First-principles data

L21 SnHfNi2 by r²SCAN -> longitudinal speed of sound 4.64 km/s, transverse speed of sound 2.22 km/s, Debye temperature 297 K [expt.: Debye temperature = 280 K (calorimetric, low-temperature specific heat)]
AlB2-type manganese diboride [P6/mmm] by GGA-PBE -> longitudinal speed of sound 9.11 km/s, transverse speed of sound 5.50 km/s, Debye temperature 908 K [expt.: Debye temperature = 630 K (calorimetric, low-temperature heat capacity)]
rock-salt rubidium fluoride [Fm-3m] by r2SCAN+D4 -> longitudinal speed of sound 3.58 km/s, transverse speed of sound 1.91 km/s, Debye temperature 220 K [expt.: longitudinal speed of sound = 3.416 km/s (rock salt, 295 K, Hill average of single-crystal constants, ultrasonic pulse), transverse speed of sound = 1.828 km/s (rock salt, 295 K, Hill average of single-crystal constants, ultrasonic pulse), Debye temperature = 215.1 K (rock salt, single crystal, 295 K, from elastic constants, Hill average of room-temperature elastic constants, ultrasonic pulse)]
spinel MnCr2S4 [Fd-3m] by GGA-PBE -> longitudinal speed of sound 5.77 km/s, transverse speed of sound 3.04 km/s, Debye temperature 384 K
bromellite (beryllia) by BEEF-vdW -> longitudinal speed of sound 12.0 km/s, transverse speed of sound 7.37 km/s, Debye temperature 1257 K [expt.: longitudinal speed of sound = 12.157 km/s (wurtzite, 298 K, Hill average from single-crystal constants, ultrasonic pulse), transverse speed of sound = 7.345 km/s (bromellite, polycrystal, 298 K, ultrasonic interferometry), Debye temperature = 1180 K (calorimetric)]
MnGa4 [Im-3m] by RPBE -> longitudinal speed of sound 5.11 km/s, transverse speed of sound 3.11 km/s, Debye temperature 390 K [expt.: Debye temperature = 389 K (cubic PtHg4 type, calorimetric, relaxation calorimetry)]
Mo (molybdenum) by vdW-DF2 -> longitudinal speed of sound 6.19 km/s, transverse speed of sound 3.30 km/s, Debye temperature 428 K [expt.: longitudinal speed of sound = 6.25 km/s (polycrystal, 295 K), transverse speed of sound = 3350 m/s, or 3.35 km/s (298 K), Debye temperature = 460 K (calorimetric, natural isotopic composition)]
LaTi2Al20 [Fd-3m] by AM05 -> longitudinal speed of sound 7.43 km/s, transverse speed of sound 4.52 km/s, Debye temperature 577 K
B1 zirconium monocarbide by rVV10 -> longitudinal speed of sound 8.13 km/s, transverse speed of sound 4.94 km/s, Debye temperature 686 K [expt.: longitudinal speed of sound = 8.24 km/s (298 K), Debye temperature = 649 K (NaCl type, calorimetric)]
La3Te4 [I-43d] by revPBE -> longitudinal speed of sound 3.36 km/s, transverse speed of sound 1.74 km/s, Debye temperature 180 K [expt.: Debye temperature = 205 K (calorimetric, low-temperature heat capacity)]
half-Heusler TiNiSn [F-43m] by BLYP -> longitudinal speed of sound 5.26 km/s, transverse speed of sound 2.94 km/s, Debye temperature 370 K [expt.: Debye temperature = 417 K (calorimetric, low-temperature specific heat)]
Ba (barium metal) [Im-3m] by rev-vdW-DF2 -> longitudinal speed of sound 2.12 km/s, transverse speed of sound 1.26 km/s, Debye temperature 101 K [expt.: longitudinal speed of sound = 2080 m/s, or 2.08 km/s (295 K), transverse speed of sound = 1160 m/s (W type (bcc)), Debye temperature = 110.5 K (calorimetric, T^3 term of the low-temperature heat capacity)]
zinc-blende cuprous iodide by revPBE -> longitudinal speed of sound 3.10 km/s, transverse speed of sound 1.63 km/s, Debye temperature 174 K [expt.: longitudinal speed of sound = 2.797 km/s (zincblende, single crystal, 300 K, Hill average of single-crystal constants, ultrasonic pulse), Debye temperature = 181 K (zincblende)]
FeBiBa2S5 [Pnma] by revPBE+D3 -> longitudinal speed of sound 3.50 km/s, transverse speed of sound 2.02 km/s, Debye temperature 223 K
perovskite barium tin oxide by LAK -> longitudinal speed of sound 6.53 km/s, transverse speed of sound 3.89 km/s, Debye temperature 526 K [expt.: longitudinal speed of sound = 6.373 km/s (polycrystal, 95% dense, ultrasonic pulse-echo), transverse speed of sound = 3.814 km/s (polycrystal, 95% dense, ultrasonic pulse-echo), Debye temperature = 497 K (cubic, single crystal, calorimetric, undoped, flux-grown, specific heat)]
Ta (tantalum metal) [Im-3m] by r²SCAN -> longitudinal speed of sound 4.19 km/s, transverse speed of sound 2.00 km/s, Debye temperature 255 K [expt.: longitudinal speed of sound = 4240 m/s (293 K), transverse speed of sound = 2036 m/s (293 K), Debye temperature = 240 K (compiled low-temperature limit)]